Computed values

Formula, Space group, System, Theory, Remark, Result, measured
orthorhombic Fe2NiB3, "Cmcm, #63", -, GGA-PBE, -, maximum local spin moment 0.748 μ_B, -
ZrTaCN, P4/mmm, -, GGA-PBEsol, -, lattice parameter a 3.168 Å; c lattice constant 4.529 Å; density ρ 10.90 g/cm3; mean nearest-neighbour distance 2.240 Å; mean nearest-neighbour (NN) distance of nitrogen for a coordination number of 6 2.248 Å, -
orthorhombic ordered InP0.5Sb0.25As0.25, "Pmm2, #25", superlattice period 1 + 1, GGA-PBE, -, computed energy band gap 0.00 eV, -
rutile HfO2, P42/mnm, -, GGA-PBEsol, -, mean atomic volume 12.3 Å³ per atom, HfO2 (P21/c): volume 11.53 Å³/atom (diffraction)
orthorhombic CsLaZr2O6, "Amm2, #38", -, WC, -, computed energy band gap 3.06 eV, -
hexagonal MoSSe, "P-6m2, #187", -, vdW-DF-cx, -, computed energy band gap 0.67 eV, "MoSSe (P3m1): optical gap 1.68 eV (film, 1 layer, photoluminescence)"
monoclinic ordered ZrTa0.5Nb0.5N2, "Cm, #8", superlattice period 1 + 1, PET-OMAD-S (machine-learned potential), -, Debye temperature derived from elastic moduli 585.4 K, -
monoclinic PdPtGeSi, "Pc, #7", superlattice period 2 + 2, MACE-MPA-0 (machine-learned potential), -, enthalpy of formation -0.53 eV/atom, -
orthorhombic CoPt2Ni, "Pmmm, #47", -, PET-OMat-S (machine-learned potential), -, Debye temperature derived from elastic moduli 341.6 K, -
monoclinic ordered Ga0.5Al0.5Sb0.5As0.5, "Cm, #8", superlattice period 4 + 4, GGA-PBEsol, -, hole eff. mass (directional harmonic avg.) 0.114 m_0, -
orthorhombic Ti2Cr2CN3, "Cmmm, #65", superlattice period 1 + 1, MACE-MPA-0 (machine-learned potential), -, Debye temperature derived from elastic moduli 706.6 K, -
WSeTe, -, "freestanding sheet, bilayer, parallel stacking, Te over Se", rev-vdW-DF2, doubtful, E_vac − E_VBM 5.51 eV, -
BiSbSe3, -, "sheet, two layers, parallel, Se over a deeper Se", PBE+D4, doubtful, E_vac − E_VBM 5.33 eV, -
PtSe2, -, freestanding sheet, LDA, -, electron affinity χ 4.55 eV, -
cubic BaCl2, -, -, LDA, -, mean atomic volume 30.4 Å³ per atom, volume 32.95 Å³/atom (diffraction)
orthorhombic SnPbSi4Ge6, "Pmm2, #25", superlattice period 1 + 1, LDA, -, mean atomic volume 22.8 Å³ per atom, -
SnS2, -, "freestanding sheet, bilayer, 0° twist, S atop S", PBE+D3(BJ), -, electron affinity χ 5.24 eV, -
trigonal ScInAlN3, "P3m1, #156", -, SevenNet-0 (machine-learned potential), -, mean atomic volume 11.1 Å³ per atom, -
orthorhombic W2Re, "Fmmm, #69", -, GGA-PBEsol, -, enthalpy of formation 0.09 eV/atom, -
monoclinic Pt2NiPdGe4, "Pm, #6", superlattice period 1 + 1, r²SCAN, -, average DOS within approximately ±0.4 eV of the Fermi level 0.287 states/eV per atom, -
Al2AsP, P-4m2, 3 + 3 superlattice, GGA-PBE, -, computed energy band gap 1.40 eV, -
CuI, -, "sheet, two layers, parallel, I over Cu", revPBE+D3(BJ), -, electron affinity χ 2.69 eV, -
WS2, -, freestanding sheet, PBE+D3(BJ), -, lattice parameter a 3.159 Å; mean nearest-neighbour distance 2.411 Å; vertical height h between the lowest and highest atoms 3.152 Å, -
rock-salt AlP, "Fm-3m, #225", -, PET-OMAD-S (machine-learned potential), -, mean atomic volume 15.9 Å³ per atom, -